With DFT (r2SCAN), we obtain for Ag3AsO4 in P-43n a pressure coefficient of the highest-frequency mode of 4.7 cm-1/GPa, a Grüneisen constant of the highest-frequency vibration of 0.53, a minimum phonon Gruneisen parameter with a low-frequency cutoff of 50 cm-1 of 0.39 and a bulk modulus (K) of 86 GPa.

With DFT (r2SCAN), we obtain for NiScSi in Pnma a pressure coefficient of the highest-frequency mode of 4.4 cm-1/GPa, a Grüneisen constant of the highest-frequency vibration of 1.57, a minimum phonon Gruneisen parameter with a low-frequency cutoff of 50 cm-1 of 0.5 and a bulk modulus (K) of 141 GPa.

With DFT (r2SCAN), we obtain for melilite-type Be2GeO7Y2 a pressure coefficient of the highest-frequency mode of 8.5 cm-1/GPa, a Grüneisen constant of the highest-frequency vibration of 1.44, a minimum phonon Gruneisen parameter with a low-frequency cutoff of 50 cm-1 of 0.61 and a bulk modulus (K) of 165 GPa.

With r²SCAN+rVV10, we obtain for Cl5NaSn2 in Pnnm a pressure coefficient of the highest-frequency mode of 1.3 cm-1/GPa, a Grüneisen constant of the highest-frequency vibration of 0.08, a minimum phonon Gruneisen parameter with a low-frequency cutoff of 50 cm-1 of -0.38 and a bulk modulus (K) of 18 GPa.

Calculations on FeTaTe3 in P21/m with r²SCAN+rVV10 yield a pressure coefficient of the highest-frequency mode of 3.7 cm-1/GPa, a Grüneisen constant of the highest-frequency vibration of 0.35, a minimum phonon Gruneisen parameter with a low-frequency cutoff of 50 cm-1 of 0.2 and a bulk modulus (K) of 25 GPa.

Calculations on BO2SeY in Cmc21 with DFT (r2SCAN) yield a pressure coefficient of the highest-frequency mode of 7.2 cm-1/GPa, a Grüneisen constant of the highest-frequency vibration of 0.26, a minimum phonon Gruneisen parameter with a low-frequency cutoff of 50 cm-1 of -1.8 and a bulk modulus (K) of 53 GPa.

Calculations on Nb2O11SrV2 in Cm with DFT (r2SCAN) yield a pressure coefficient of the highest-frequency mode of 4.0 cm-1/GPa, a Grüneisen constant of the highest-frequency vibration of 0.29 and a bulk modulus (K) of 74 GPa.

Calculations on AsSc4Te3 in Cmmm with DFT (r2SCAN) yield a pressure coefficient of the highest-frequency mode of 4.2 cm-1/GPa, a Grüneisen constant of the highest-frequency vibration of 1.20, a minimum phonon Gruneisen parameter with a low-frequency cutoff of 50 cm-1 of 0.1 and a bulk modulus (K) of 70 GPa.

Calculations on In4NiSr in Cmcm with DFT (r2SCAN) yield a pressure coefficient of the highest-frequency mode of 5.7 cm-1/GPa, a Grüneisen constant of the highest-frequency vibration of 1.58, a minimum phonon Gruneisen parameter with a low-frequency cutoff of 50 cm-1 of 1.3 and a bulk modulus (K) of 56 GPa.

Calculations on MnF4 (manganese tetrafluoride) in I41/a with r²SCAN+U yield a pressure coefficient of the highest-frequency mode of 2.4 cm-1/GPa, a Grüneisen constant of the highest-frequency vibration of 0.05, a minimum phonon Gruneisen parameter with a low-frequency cutoff of 50 cm-1 of -1.8 and a bulk modulus (K) of 16 GPa.

With DFT (r2SCAN), we obtain for scheelite strontium tungstate a pressure coefficient of the highest-frequency mode of 3.1 cm-1/GPa, a Grüneisen constant of the highest-frequency vibration of 0.24, a minimum phonon Gruneisen parameter with a low-frequency cutoff of 50 cm-1 of -0.38 and a bulk modulus (K) of 73 GPa. As measured, SrWO4 (I41/a) has a bulk modulus of 63 GPa (scheelite, powder, ADXRD in diamond-anvil cell).

With DFT (r2SCAN), we obtain for LaMg2Ni9 in R-3m a pressure coefficient of the highest-frequency mode of 5.6 cm-1/GPa, a Grüneisen constant of the highest-frequency vibration of 2.41, a minimum phonon Gruneisen parameter with a low-frequency cutoff of 50 cm-1 of 0.0 and a bulk modulus (K) of 140 GPa.